{"formula": "WNa₅SbSe₂S₆", "sg": "Pm", "xc": "PET-MAD corrected by r2SCAN, by classical dynamics", "Ea for Na diffusion (2% Na-site vacancies, DFT-corrected MLIP-MD) [eV]": 0.15, "log10 Na self-diffusivity (or upper limit) in MD simulations with a DFT-corrected force field at T = 600 K and 2% Na-site vacancy concentration [cm²/s]": -5.20, "log₁₀ of the 600 K Na ionic conductivity σ (Na vacancy fraction 2%, may be an upper limit) [log₁₀ of S/cm]": -0.25}
{"formula": "2H-WS2", "sg": "P63/mmc", "measured": "smallest direct gap 1.97 eV (roughly, as the A exciton's energy, at an unstated temperature, by spectroscopic ellipsometry, on exfoliated multilayer flakes), band gap 1.35 eV (2H, bulk)", "xc": "hybrid DFT (HSE06)", "calculated minimum direct energy gap [eV]": 2.23, "calculated E_gap with SO coupling [eV]": 1.71}
{"formula": "MoB₂O₆", "sg": "P2₁", "xc": "r2SCAN+rVV10", "average volume per atom [Å³ per atom]": 11.2}
{"formula": "Al₃SbTe₆", "sg": "P-31c", "xc": "DFT (r2SCAN)", "theoretical density [g/cm^3]": 3.64, "energy relative to the most stable decomposition products [meV/atom]": 12, "cohesive energy [eV/atom]": 3.14}
{"formula": "SnAl₃ZnN₅", "sg": "I-4", "xc": "DFT (r2SCAN)", "formation energy per atom [eV/atom]": -0.95}
{"formula": "wakefieldite (VYO₄)", "case": "neutral Vac_O center, O-rich", "xc": "DFT (r2SCAN)", "E_form [eV]": 5.69}
{"formula": "Ba2PdSe3", "sg": "Immm", "xc": "hybrid DFT (HSE06)", "average volume per atom [Å³ per atom]": 30.4}
{"formula": "Zn₂Hg₂TeSe₃", "sg": "C2", "xc": "r2SCAN+rVV10", "G-modulus [GPa]": 20, "modulus of elasticity in tension [GPa]": 53}
{"formula": "Zr2GeSiSe2", "sg": "P-4m2", "case": "(001) surface, slab: large", "xc": "RPBE", "ΔE_ads(CO) at the RPBE level [eV]": -0.08}
{"formula": "La2O2Te", "sg": "I4/mmm", "xc": "the study of doping limits (r2SCAN+rVV10, against HSE06's band edges)", "p-type dopability limit above the valence band edge [eV]": -0.40, "n-type doping limit below the CBM [eV]": -0.86}
{"formula": "MgCaTe₂", "sg": "I4₁/amd", "xc": "r2SCAN+rVV10", "bulk modulus K [GPa]": 46}
{"formula": "In₄As₃P", "sg": "P-43m", "xc": "r2SCAN+rVV10", "lowest E_f (antisite pair) [eV]": 3.01}
{"formula": "CuTe", "sg": "P-3m1", "case": "no spin", "measured": "CuTe (orthorhombic, Pmmn): density 7.09 g/cm³ (298 K)", "xc": "optB86b-vdW", "theoretical density [g/cm^3]": 6.47, "density of states at the Fermi energy [per eV per atom]": 0.399}
{"formula": "AlRe₄WV₂", "sg": "I4/mmm", "case": "(1 1 6) surface plane", "xc": "DFT (r2SCAN)", "workfunction [eV]": 4.62}
{"formula": "Ba2H3(BH4)", "sg": "P3m1", "xc": "r2SCAN+rVV10", "G-modulus [GPa]": 21, "modulus of elasticity in tension [GPa]": 52}
{"formula": "CrB-type MoB", "measured": "MoB (I41/amd): volume 10.23 Å³/atom (diffraction)", "xc": "DFT (r2SCAN)", "average volume per atom [Å³ per atom]": 10.3}
{"formula": "Al₂Ga₂Rh₂Mn", "sg": "P4mm", "case": "(0 0 1) surface plane", "xc": "RPBE", "energy of hydrogen adsorption with the revised Perdew–Burke–Ernzerhof (RPBE) functional [eV]": -0.31}
{"formula": "3R-MoSeS", "xc": "r2SCAN+rVV10", "average volume per atom [Å³ per atom]": 19.2}
{"formula": "Ir₅OsRuW₅", "sg": "P2/m", "xc": "DFT (r2SCAN)", "formation energy per atom [eV/atom]": -0.24}
{"formula": "Y₂NaS₃", "sg": "Immm", "xc": "DFT (r2SCAN)", "formation energy per atom [eV/atom]": -2.18}
{"formula": "HfZn₁₂Sr₂₆O₄₀", "sg": "Cm", "case": "(0 1 0) surface plane", "xc": "DFT (r2SCAN)", "surface energy σ [J/m^2]": 0.70}
{"formula": "Sn11SiO24", "sg": "Cmmm", "xc": "hybrid DFT (HSE06)", "average volume per atom [Å³ per atom]": 11.6}
{"formula": "NbZrSr₂Rb₄O₇N", "sg": "P1", "xc": "DFT (r2SCAN)", "electronic part of the relative permittivity at the r²SCAN level": 3.68}
{"formula": "Ga₄Ni₇Si₃", "sg": "R3", "xc": "DFT (r2SCAN)", "average volume per atom [Å³ per atom]": 11.5}
{"formula": "AlNaGe", "sg": "P4/nmm", "xc": "DFT (r2SCAN)", "mean surface energy of the equilibrium morphology [J/m^2]": 0.44, "Wulff area ratio A_{hkl}/A_total for the dominant form [%]": 45, "flatness of the equilibrium crystal shape": 2.23, "degree of elongation of the equilibrium particle shape": 1, "ECS sphericity": 0.84, "energy of formation of a 5 nm nanocrystal [eV/atom]": -0.178}
{"formula": "TcTiZr₃HfSe₁₂", "sg": "P1", "xc": "r2SCAN+rVV10", "layer exfoliation energy [meV/Å²]": 19.5}
{"formula": "OsMoSi", "sg": "Pnma", "xc": "DFT (r2SCAN)", "site magnetic moment (max.) [μB]": 0.73, "saturation magnetization [T]": 0.00, "Fermi-level spin polarization magnitude [%]": 0.00, "E(lowest non-FM order) − E(FM) [meV per magnetic atom]": -20}
{"formula": "TiNbO₇P", "sg": "Pc", "xc": "HSEsol", "average volume per atom [Å³ per atom]": 11.1}
{"formula": "VCo3Si4", "sg": "R3", "xc": "DFT (r2SCAN)", "average volume per atom [Å³ per atom]": 11.4}
{"formula": "Cs₂TeF₆", "sg": "Fm-3m", "xc": "DFT (r2SCAN)", "formation energy per atom [eV/atom]": -2.59}
{"formula": "Ge3Se5F2", "sg": "P21", "xc": "optB86b-vdW", "calculated band gap Eg [eV]": 1.31}
{"formula": "TlKO₂", "sg": "R-3m", "xc": "the study of doping limits (r2SCAN, against HSE06's band edges)", "p-type dopability limit above the valence band edge [eV]": 0.93, "n-type doping limit below the CBM [eV]": -0.92}